Calculated properties

alpha-NaFeO2-type KBiSe2 by LDA → cell volume per atom 28.6 Å³/atom; vs measured: volume = 30.22 Å³/atom (298 K, diffraction)
post-perovskite CaPtO3 by PBEsol → cell volume per atom 11.3 Å³/atom; vs measured: volume = 11.40 Å³/atom (diffraction)
Y2Mo4O15 in P21/c by r2SCAN+D4 → cell volume per atom 15.7 Å³/atom; vs measured: volume = 15.79 Å³/atom (293 K, diffraction)
nickelous sulfate in Cmcm by HSE06 → cell volume per atom 10.8 Å³/atom; vs measured: volume = 10.68 Å³/atom (diffraction)